DFT results

With PET-OMat-S (machine-learned potential), we obtain for SrCaHfAlO6 (F-43m, No. 216) (remark: without LO-TO splitting) a highest zone-center phonon of 800 cm-1.
Calculations on HfPtS2Se2 (P2/m, No. 10) with PBE+D3(BJ) (remark: without LO-TO splitting) yield a highest zone-center phonon of 318 cm-1.
With MACE-MPA-0 (machine-learned potential), we obtain for MoTaN2 (P-6m2, No. 187) (remark: without LO-TO splitting) a highest zone-center phonon of 464 cm-1.
With PET-OMat-S (machine-learned potential), we obtain for Co2Ni3Al5 (Cmmm, No. 65) (remark: without LO-TO splitting) a highest zone-center phonon of 361 cm-1.
With PBE+D3(BJ), we obtain for SnGeO4 (Cmmm, No. 65) (biaxially strained by +1% in the (001) plane) (remark: without LO-TO splitting) a highest zone-center phonon of 758 cm-1.
Calculations on In (P6_3/mmc, No. 194) with PBE (remark: without LO-TO splitting) yield a highest zone-center phonon of 116 cm-1.
Calculations on zinc-blende CdTe (F-43m) with r2SCAN (remark: without LO-TO splitting) yield a highest zone-center phonon of 137 cm-1. In the lab, it shows a highest zone-centre phonon of 141 cm⁻¹ (Raman scattering).
With PBE, we obtain for LiCuO (I4/mmm, No. 139) (remark: without LO-TO splitting) a highest zone-center phonon of 592 cm-1.
With SevenNet-0 (machine-learned potential), we obtain for CaTiO2F2 (R3m) (remark: without LO-TO splitting) a highest zone-center phonon of 719 cm-1.
With CHGNet 0.3.0 (machine-learned potential), we obtain for FeAl (Pm-3m) (remark: without LO-TO splitting) a highest zone-center phonon of 260 cm-1.
Calculations on NaYbSe2 (R-3m) with PBE (remark: without LO-TO splitting) yield a highest zone-center phonon of 182 cm-1. In experiments on NaYbSe2 (R-3m), the highest zone-centre phonon is 172.8 cm⁻¹ (single crystal, 3.3 K, Raman).
Calculations on CuAu-I-type Ga2SbAs (biaxially strained by +0.8% in the (100) plane) with PBEsol (remark: without LO-TO splitting) yield a highest zone-center phonon of 240 cm-1.
Calculations on MgHfS3 (P4mm, No. 99) with PBEsol (remark: without LO-TO splitting) yield a highest zone-center phonon of 402 cm-1.
With MACE-MPA-0 (machine-learned potential), we obtain for Ta4Al3C6 (P6_3/mmc, No. 194) (remark: without LO-TO splitting) a highest zone-center phonon of 874 cm-1.
Calculations on fluorite-type CoSi2 (Fm-3m) (-1.5% biaxial strain in the (111) plane, other dimensions held) with r2SCAN (remark: without LO-TO splitting) yield a highest zone-center phonon of 374 cm-1.
Calculations on NaCrSe2 (R-3m, No. 166) ([0001]–[1-100] shear strain: +3%) with PBEsol (remark: without LO-TO splitting) yield a highest zone-center phonon of 266 cm-1.